First-principles data

Formula; Symmetry; System; Theory; Remark; Calculated band gap [eV]; observed
triclinic V₂AgO₆; P1̄, No. 2; -; PBEsol; doubtful: the gap is so narrow that the bands may be crossed or inverted; 0.10; -
Se3Te2; Cc; +2.4% biaxial strain in the (001) plane; MGGAC; -; 1.49; Te0.4Se0.6 (alloy, P3121): band gap 1.25 eV (film, transmittance and reflectance)